Calculated properties

We ran PBE0 on Pb6SSe5 (P2/m) and found that its calculated Eg (direct) is 1.512 eV.
When GeSi3O8 (P3m1) is calculated with HSE, the calculated Eg (direct) is 6.591 eV.
We ran PBE0@PBE on Al3Ga5Te8 (P3m1) and found that its calculated Eg (direct) is 2.087 eV.
When SLAO (I4mm) is calculated with GGA-PBEsol, the calculated Eg (direct) is 3.220 eV.
When silicon dioxide (I-4) is calculated with RPBE, the calculated Eg (direct) is 5.771 eV. Experimentally, SiO2 (P42/mnm) has an optical gap of 8.75 eV (single crystal, 290 K, optical absorption threshold).
When zirconium orthosilicate (P2/c) (1.5 GPa) is calculated with GGA-PBE, the calculated Eg (direct) is 3.821 eV.
We ran HSE06@PBE on wurtzite zinc sulphide and found that its calculated Eg (direct) is 3.203 eV. As measured, it has a band gap of 3.91 eV (2H, 2 K, gap at Gamma).
When AlGaInN3 (P3m1) is calculated with DFT-LDA, the calculated Eg (direct) is 0.767 eV.
When Sc2YN3 (P-3m1) ([0001] axis strained uniaxially by -2%) is calculated with r²SCAN, the calculated Eg (direct) is 1.024 eV.
When lithium calcium germanate (I-42m) (-1.5% (001) biaxial strain, out-of-plane dimension fixed) is calculated with PW91, the calculated Eg (direct) is 4.465 eV.
We ran HSE06@PBE on an ultrathin sheet of Bi2Sb4Te9 (ε_biax = -1% in plane) and found that its calculated Eg (direct) is 1.353 eV.
When α-aluminium sulfide (+1% equibiaxial strain in (0001)) is calculated with vdW-DF-C09, the calculated Eg (direct) is 3.154 eV. In the lab, unstrained Al2S3 (P61) shows a band gap of 4.1 eV.
When H2TaNbO6 (R3) is calculated with HSE06@PBE, the calculated Eg (direct) is 4.772 eV.
When aluminum nitride ([0001] axis strained uniaxially by -1.2%) is calculated with GGA-PBE, the calculated Eg (direct) is 4.144 eV. In the lab, unstrained AlN (wurtzite, P63mc) shows a band gap of 6.1 eV (0 K).
We ran HSE06@PBE on wurtzite cadmium sulphide (P6_3mc) (-2.4% equibiaxial strain in (11-20)) and found that its calculated Eg (direct) is 2.121 eV. Measurements on unstrained CdS (P63mc) find a band gap of 2.4 eV (bulk).
When Ba2NaReO6 (Fm-3m) (on the lattice of Ba2InReO6) is calculated with GGA-PBE, the calculated Eg (direct) is 2.070 eV.
We ran GGA-PBE on K6Si2O7 (P2_1/c) (+4.5% (100) biaxial strain, out-of-plane dimension fixed) and found that its calculated Eg (direct) is 3.050 eV.
When wurtzite boron phosphide is calculated with PBE0, the calculated Eg (direct) is 4.389 eV. Experiment gives BP (F-43m) a smallest direct gap of 4.25 eV (film, photo- and electroreflectance).
We ran r²SCAN on TiHfPb2O6 (R3m) and found that its calculated Eg (direct) is 3.147 eV.
We ran optB88-vdW on cubic STO (Pm-3m) and found that its calculated Eg (direct) is 2.179 eV. Experiment gives SrTiO3 (Pm-3m) a smallest direct gap of 3.74 eV (photoelectrolysis quantum efficiency).
We ran GGA-PBEsol on Rb6ClBr5 (C2/m) (+1% (100) biaxial strain, out-of-plane dimension fixed) and found that its calculated Eg (direct) is 4.048 eV.
We ran GGA-PBE on Cs2FCl (R-3m) (+2.4% equibiaxial strain in (0001)) and found that its calculated Eg (direct) is 5.061 eV.
We ran GW (G0W0@PBE) on Ba4Te3Se (Pm-3m) and found that its calculated Eg (direct) is 2.533 eV.
When zinc blende SiGe (F-43m) (+1.6% (001) biaxial strain, out-of-plane dimension fixed) is calculated with GW (G0W0@PBE), the calculated Eg (direct) is 2.150 eV.
When TiZrBa2O6 (P4/mmm) (-0.75% equibiaxial strain in (001)) is calculated with GGA-PBE, the calculated Eg (direct) is 2.315 eV.
We ran HSE06@PBE on yttrium orthoaluminate (R-3) and found that its calculated Eg (direct) is 6.756 eV.
We ran B3LYP on ScGe2SbTe5 (P3m1) and found that its calculated Eg (direct) is 1.073 eV.
When yttrium niobate (P-4m2) (6 GPa) is calculated with HSE06@PBE, the calculated Eg (direct) is 4.181 eV. Experiment gives YNbO4 (C2/c) at ambient pressure a band gap of 4.1 eV (powder, absorption edge and luminescence excitation).
When VY2PO8 (I-4m2) (-1% equibiaxial strain in (001)) is calculated with DFT-LDA, the calculated Eg (direct) is 2.863 eV.
When GeSi9 (Cm) (6 GPa) is calculated with GGA-PBEsol, the calculated Eg (direct) is 0.743 eV.
When lithium aluminum disulfide (P3m1) is calculated with PBE0, the calculated Eg (direct) is 3.256 eV.
We ran GW (G0W0@PBE) on 1T-SnSe2 (P-3m1) (+1% biaxial strain in the (0001) plane) and found that its calculated Eg (direct) is 1.041 eV. In experiments on unstrained SnSe2 (CdI2 type, P-3m1), the smallest direct gap is 1.62 eV (single crystal, 300 K, forbidden direct transitions, optical absorption edge).